Calculated properties

PBEsol predicts that Sc2PdAu (P4/mmm) (remark: without LO-TO splitting) has a highest zone-center phonon of 265 cm⁻¹.

PBEsol gives CaRb2Te4Th (P2/m) (remark: without LO-TO splitting) a highest zone-center phonon of 180 cm⁻¹.

PBEsol predicts that Br2Cl2Cs2Ge (I4/mmm) (remark: without LO-TO splitting) has a highest zone-center phonon of 134 cm⁻¹.

r²SCAN+D3(BJ) predicts that TaBTe (R-3m) (remark: without LO-TO splitting) has a highest zone-center phonon of 588 cm⁻¹.

PBEsol gives ordered In0.5Ga0.5AlO3 (R-3) (uniaxial strain ε = -1% along [0001]) (remark: without LO-TO splitting) a highest zone-center phonon of 691 cm⁻¹.

N12 predicts that AuSn (P-6m2) (on the lattice of AuAl) (remark: without LO-TO splitting) has a highest zone-center phonon of 205 cm⁻¹.

r2SCAN predicts that Be3HgTe4 (P-43m) (-1.5% biaxial strain in the (110) plane) (remark: without LO-TO splitting) has a highest zone-center phonon of 483 cm⁻¹.

SevenNet-0 (machine-learned potential) predicts that chalcopyrite ZnGeP2 (I-42d) (-1% biaxial strain in the (110) plane) (remark: without LO-TO splitting) has a highest zone-center phonon of 311 cm⁻¹. In the lab, unstrained ZnGeP2 (I-42d) shows a highest zone-centre phonon of 399 cm⁻¹ (optical phonon spectroscopy).

PBEsol gives C3HfMoTa (Imm2) (remark: without LO-TO splitting) a highest zone-center phonon of 666 cm⁻¹.

PET-OMAD-S (machine-learned potential) predicts that AgAu5Pt2 (I4/mmm) (remark: without LO-TO splitting) has a highest zone-center phonon of 176 cm⁻¹.

HSE06+D3(BJ) predicts that MoSSe (Cm) (+1.5% biaxial strain in the (100) plane) (remark: without LO-TO splitting) has a highest zone-center phonon of 460 cm⁻¹. In the lab, MoSSe (Janus 2H-type monolayer, P3m1) shows a highest zone-centre phonon of 444 cm⁻¹ (monolayer, 10 K, Raman).

r2SCAN predicts that CaMgYWO6 (Cm) (remark: without LO-TO splitting) has a highest zone-center phonon of 773 cm⁻¹.

PET-OMAD-S (machine-learned potential) predicts that In2La6NO (Fm-3m) (remark: without LO-TO splitting) has a highest zone-center phonon of 318 cm⁻¹.

PBEsol+D3(BJ) predicts that Cl4Cs2RbTl (I4/mmm) (remark: without LO-TO splitting) has a highest zone-center phonon of 154 cm⁻¹.

PBEsol predicts that Mg4S3Se2Sn (Imm2) (remark: without LO-TO splitting) has a highest zone-center phonon of 318 cm⁻¹.

PET-OMAD-S (machine-learned potential) predicts that Mo5Nb (Cmmm) (remark: without LO-TO splitting) has a highest zone-center phonon of 257 cm⁻¹.